With DFT (PBEsol), we obtain for Mg2SnSiN4 (space group I-4) (under +3% of biaxial strain in the (001) plane) a calculated largest spacing between adjacent energy levels near the Fermi level of 1.982 eV and a calculated HOMO-LUMO energy gap ΔE_HL of 1.982 eV. With DFT-LDA, we obtain for ZnCdSSe (space group #8) (at a (11-20) biaxial strain of +1.5%, indices referred to the ordered structure's axes) an a of 7.008 Å, a lattice constant b of 3.927 Å and a unit cell dimension c of 13.46 Å. Calculations on NiFeSi2 (space group #31) with DFT (PBEsol) yield a calculated energy gap of 0.00 eV. Calculations on SrZrO3 (strontium zirconate) (space group #62) with DFT (PBEsol) yield an atomic volume of 13.7 Å³ per atom. As measured, it has a volume of 13.79 Å³/atom (diffraction).